Simulation summary

Calculations on the chromium nickel oxide Cr3Ni9O16 (space group P-4m2) with PBE+U yield a volume of 10.3 Å³/atom.
With SevenNet-l3i5 (machine-learned potential), we obtain for the barium titanium tin oxide Ba3Ti2SnO9 (space group Cmm2) a volume of 13.8 Å³/atom.
With rigid-ion Morse (force field), we obtain for GeSi3O8 (space group C2) (+1.6% biaxial strain in the (001) plane) a volume of 15.2 Å³/atom.
With PBE+U, we obtain for the cesium potassium cobalt fluoride CsKCo2F8 (space group P4/nmm) a volume of 16.2 Å³/atom.
Calculations on the indium gallium aluminum nitride In3Ga2AlN6 (space group Cm) (at 12 GPa) with SevenNet-l3i5 (machine-learned potential) yield a volume of 12.7 Å³/atom.
With MACE-MPA-0 (machine-learned potential), we obtain for intermetallic Ag3Au3Sn2 (space group Pm) a volume of 19.6 Å³/atom.
With SevenNet-0 (machine-learned potential), we obtain for the scandium indium aluminum oxide ScInAl2O6 (space group P-3m1) a volume of 10.9 Å³/atom.
With DFT (PBEsol), we obtain for Pb4SSe3 (space group P4/mmm) a volume of 27.8 Å³/atom.
With DFT (PBEsol), we obtain for rock-salt CsCl (space group Fm-3m) a volume of 41.0 Å³/atom. When it is measured, the volume is 43.24 Å³/atom (diffraction).
With r²SCAN+D3(BJ), we obtain for TaNb2VO10 (space group Pm) (-1.5% uniaxial strain along [100]) a volume of 11.8 Å³/atom.
Calculations on the niobium molybdenum sulfide NbMoS4 (space group R3m) with GFN1-xTB (tight binding) yield a volume of 16.8 Å³/atom.
With GFN1-xTB (tight binding), we obtain for the tungsten molybdenum sulfide WMoS4 (space group Cc) (remark: doubtful: it relaxed to a cell whose proportions differ from the given one's by over 8%) a volume of 17.2 Å³/atom.
Calculations on zinc(II) oxide (ZnO) (space group F-43m) with AM05 yield a volume of 11.8 Å³/atom. In experiments on ZnO (P63mc), the volume is 11.90 Å³/atom (298 K, diffraction).
With MACE-MPA-0 (machine-learned potential), we obtain for Ru3Ni5Ge2Si2 (space group P3m1) (-0.8% biaxial strain in the (0001) plane) a volume of 12.1 Å³/atom.
Calculations on intermetallic RhAl3 (space group P4/mmm) with DFT (PBEsol) yield a volume of 15.1 Å³/atom.
With DFT (PBE), we obtain for Ba3Pb3P4S16 (space group C2/m) a volume of 25.9 Å³/atom.
Calculations on the cobalt nickel silicide Co3Ni2Si10 (space group Immm) (+2.4% uniaxial strain along [100]) with GFN1-xTB (tight binding) yield a volume of 14.2 Å³/atom.
With PET-OMAD-S (machine-learned potential), we obtain for beryllium (Be) (space group P6_3/mmc) (at 4 GPa) a volume of 7.6 Å³/atom. As measured, Be (P63/mmc) at ambient pressure has a volume of 8.11 Å³/atom (diffraction).
Calculations on the titanium bismuth aluminum oxide TiBi2AlO6 (space group R-3) with DFT (PBEsol) yield a volume of 11.4 Å³/atom.
Calculations on intermetallic TiNbRu2 (space group Fm-3m) with DFT (PBEsol) yield a volume of 14.8 Å³/atom.
With DFT (PBE), we obtain for ZnSiPBi (space group R3m) (at 1.5 GPa) a volume of 24.4 Å³/atom.
With DFT (PBE), we obtain for In3Sb2As (space group C222) a volume of 34.1 Å³/atom.
Calculations on the indium gallium aluminum oxide In2GaAlO6 (space group R3) (+3% uniaxial strain along [11-20]) with DFT (PBEsol) yield a volume of 10.8 Å³/atom.
Calculations on In4P3As (space group Pm) with DFT (r2SCAN) yield a volume of 26.4 Å³/atom.
Calculations on the titanium zirconium germanide TiZrGe2 (space group P-6m2) with DFT (PBE) yield a volume of 18.3 Å³/atom.
Calculations on CaLi2 (space group I4/mmm) with AM05 yield a volume of 27.6 Å³/atom. In experiments on CaLi2 (Fd-3m), the volume is 28.94 Å³/atom (diffraction).
With DFT (PBE), we obtain for rock-salt silver(I) chloride (space group Fm-3m) a volume of 22.1 Å³/atom. Measurements on AgCl (Fm-3m) find a volume of 21.33 Å³/atom (diffraction).
Calculations on the lutetium gallium aluminum oxide Lu2GaAlO6 (space group Cm) with DFT (PBE) yield a volume of 12.5 Å³/atom.
Calculations on cubic perovskite strontium cobaltate (space group Pm-3m) (-0.5% biaxial strain in the (001) plane) with PET-OMat-S (machine-learned potential) yield a volume of 11.5 Å³/atom. Measurements on unstrained SrCoO3 (Pm-3m) find a volume of 11.23 Å³/atom (diffraction).
With CHGNet 0.3.0 (machine-learned potential), we obtain for β-disodium disulfide (+3% biaxial strain in the (0001) plane) a volume of 23.4 Å³/atom. In experiments on unstrained NaS (R-3m), the volume is 26.23 Å³/atom (diffraction).
Calculations on InGa3Te4 (space group P3m1) with PBE+D3(BJ) yield a volume of 31.0 Å³/atom.
With DFT (PBEsol), we obtain for the lanthanum vanadium oxide La2V2O9 (space group C2/m) (at 7.5 GPa) a volume of 12.4 Å³/atom.